## Mg3Zn2In intermetallic in P4/mmm, no. 123, (110) surface plane, 4.6 Å film
HSE06 results
vacuum work function: 3.9 eV

## 2H-YCuO2 in P63/mmc, Sr substituting for Y, 1 in 8
r²SCAN results
lattice constant a: 3.559 Å
unit-cell parameter c: 11.38 Å
mean dopant–neighbour distance over the 6 closest atoms: 2.460 Å
change in average atomic volume: 1.946 %

## TiCoPtAl intermetallic in R3m, no. 160, Nb substituting for Ti, 1 in 8
SOGGA11 results
remark: doubtful
substitution energy E_sub: 1.1 eV

## Ag6ZnSn2 intermetallic in Immm, no. 71
PET-OMat-S (machine-learned potential) results
isotropic shear modulus μ (Hill approximation): 15.49 GPa
polycrystalline Young's modulus (Hill): 43.36 GPa
Hill-averaged Poisson ratio: 0.400
longitudinal sound speed in the polycrystalline material: 3.247 km s⁻¹
transverse acoustic velocity vT in polycrystalline form: 1.328 km s⁻¹
elastic-constant Debye temperature TD: 165.0 K

## tungsten arsenide (W5As4) in I4/m, no. 87, (110) surface plane, 13.6 Å film
HSE06 results
electronic DOS in a window of about ±0.2 eV centered on the Fermi energy: 0.396 states/eV per atom

## Ti3ZnAl2 intermetallic in P4/mmm, no. 123, (101) surface plane, 10.8 Å film
LDA results
electronic DOS in a window of about ±0.2 eV centered on the Fermi energy: 1.066 states/eV per atom

## strontium oxide (SrO2) in Immm, no. 71
HSE06 results
average volume per atom: 15 Å³ per atom
observed: SrO2 (I4/mmm): volume = 13.76 Å³/atom (diffraction)

## hafnium cobalt germanide (Hf4Co7Ge6) in Im-3m, no. 229, Pt substituting for Ge, 1 in 12
r2SCAN+SOC results
electronic DOS in a window of about ±0.4 eV centered on the Fermi energy: 0.439 states/eV per atom

## scandium indium nitride (ScIn2N3) in Immm, no. 71, (010) surface plane, 11.6 Å film
HSEsol results
theoretical band-gap energy: 1.6 eV

## titanium rhodium silicide (TiRhSi) in Pnma, no. 62
PET-OMat-S (machine-learned potential) results
average volume per atom: 15 Å³ per atom

## indium rhodium bromide (InRhBr6) in C2, no. 5, isolated sheet, 1 layer
rev-vdW-DF2 results
ionisation energy: 6.7 eV

## CaYAuSeTe2 in Cmcm
r²SCAN results
lattice constant a: 4.262 Å
b: 14.35 Å
unit-cell parameter c: 10.74 Å

## scandium nickel germanide (ScNi9Ge2) in P4/mmm, no. 123, Sn substituting for Ge, 1 in 8
LDA results
remark: doubtful: it includes the strain energy of another functional's geometry
substitution energy E_sub: 0.8 eV

## ZrGeO4 in P4/nbm, no. 125
SevenNet-l3i5 (machine-learned potential) results
ΔEf: -2.5 eV/atom

## TeSe in P212121, no. 19, (100) surface plane, 9.5 Å film
PBEsol results
average nearest-neighbour interatomic distance: 2.565 Å
extent of the slab's atomic coordinates along the surface normal: 7.631 Å
min. internuclear distance: 2.358 Å

## magnesium cadmium zinc sulfide (MgCd3Zn2S6) in P31m, no. 157, (10-10) surface plane, 6.0 Å film
r²SCAN results
ionisation energy: 6.5 eV

## Ru2NiAl3 intermetallic in P4/mmm, no. 123, (101) surface plane, 8.4 Å film
r²SCAN results
electronic DOS in a window of about ±0.2 eV centered on the Fermi energy: 0.605 states/eV per atom

## CaMgAl4 intermetallic in F-43m, no. 216, neutral Mg on the Al site, 48-atom cell
SOGGA results
electronic DOS in a window of about ±0.4 eV centered on the Fermi energy: 0.517 states/eV per atom

## NiCsC2N2Br in I4/mmm, no. 139, neutral vacancy on the N sublattice, 28-atom cell, from the pure elements
r2SCAN+rVV10 results
ΔEf: 5.2 eV

## Ba2Sr6Ca intermetallic in C2/m, no. 12, (100) surface plane, 12.6 Å film
HSE06 results
remark: doubtful: it includes the strain energy of another functional's geometry
specific surface energy: 0.4 J/m²

## La3YPt8 intermetallic in Cm, no. 8, Cu substituting for Pt (site 1 of 4), 1 in 24
r2SCAN+rVV10 results
substitution energy E_sub: 1.2 eV

## Zr2Fe3Si in P63/mmc, (10-10) surface, 4.3 Å film
HISS results
remark: doubtful: it includes the strain energy of another functional's geometry
specific surface energy: 2.1 J/m²

## platinum palladium arsenide (PtPd8As2) in P-1, no. 2, neutral As on the Pd site (next to 3 As, 8 Pd and 1 Pt), 33-atom cell
r²SCAN results
electronic DOS in a window of about ±0.4 eV centered on the Fermi energy: 0.585 states/eV per atom

## Co2Ni7 intermetallic, (11-20) slab, about 8 Å thick ({211} on the underlying cubic axes), with Fe for the outermost Ni
HSE06 results
magnetic moment: 1.5 μ_B/atom

## Fe3Co5 intermetallic in I4/mmm, no. 139
PBEsol+DMFT results
max. long-lived d moment (PM state): 1.628 μ_B
largest unscreened (instantaneous) d-shell local moment: 2.299 μ_B
mass enhancement m*/m: 2.732

## Ba2NiF6 in P-3m1, (0001) surface, 9.0 Å film
HSE06 results
ionisation energy: 6.4 eV

## CoFe in P-6m2, Ti substituting for Fe, 1 in 18
r²SCAN results
remark: doubtful
lattice constant a: 2.481 Å
unit-cell parameter c: 4.313 Å
mean dopant–neighbour distance over the 12 closest atoms: 2.578 Å
change in average atomic volume: 1.119 %

## Nb6Mo5Al in C2/m, Zr substituting for Nb (next to 2 Al, 6 Mo and 6 Nb), 1 in 12
r2SCAN+SOC results
electronic DOS in a window of about ±0.4 eV centered on the Fermi energy: 0.648 states/eV per atom

## Y3Au2Ag3 intermetallic in P-62m, no. 189
HSE06 results
theoretical band-gap energy: 0.0 eV

## NbNiGe in Pnma, (100) surface, 9.4 Å film
HSE06 results
vacuum work function: 4.8 eV

## AgAl4 intermetallic in C2/m, no. 12, Si substituting for Al, 1 in 24
LDA results
remark: doubtful: it includes the strain energy of another functional's geometry
substitution energy E_sub: 0.5 eV

## 4H-SnS2, Be substituting for Sn, 1 in 8
r2SCAN+D3(BJ) results
substitution energy E_sub: 0.6 eV